Calculated properties

formula  space group  system  functional  remark  result  experiment
AgBiS2  #166  -  GGA-PBEsol  -  mean atomic volume 21.2 Å³/atom  AgBiS2 (P-3m1): volume 22.79 Å³/atom (diffraction)
HgIn4Te3  #65  -  HSE  doubtful: it includes the strain energy of another functional's geometry  energy per atom referenced to the P2/c atomic arrangement 8.618 meV/atom  -
S2Se5TeW4  #156  -  GFN1-xTB (tight binding)  -  bulk elastic modulus 63 GPa  -
Ca3SeO6  R-3  -  WC  -  mean atomic volume 12.4 Å³/atom  -
Ag4Cd2GeS8Si  #6  (001) biaxial strain, ε = +2%  HSE  -  mean atomic volume 23.3 Å³/atom  -
C6H12Te2  #2  -  r²SCAN  -  directionally averaged hole effective mass (harmonic mean) 2.736 m_e  -
C2H4N2Te2  #14  cell parameters taken from C2H4N2Se2  HSE06+D3  -  theoretical E_gap 1.36 eV  -
PtPu  #221  -  GGA-PBEsol  -  bulk elastic modulus 125 GPa  -